Al₃GaO₆ (R3̄, No. 148), R3̄ ordering, 29% unlike pairs; PBE0@PBE; calculated band gap 7.45 eV [observed: Al3GaO6 (alloy, R-3c): band gap 7.88 eV (film, XPS energy-loss onset)]
HfZr₂GeS₈ (P4̄m2, No. 115); HSE; calculated band gap 0.00 eV